Simulation summary

compound, space group, system, functional, volume [Å³/atom], experimental value
edgarbaileyite (Hg6Si2O7), -, under uniaxial strain of +1.6% in the [100] direction, PBE+D3(BJ), 17.3, unstrained Hg6Si2O7 (C2/m): volume = 16.74 Å³/atom (diffraction)
ScYO3, "R3c, No. 161", under uniaxial strain of -0.75% in the [0001] direction, PET-MAD-S 1.6 (machine-learned potential), 12.8, -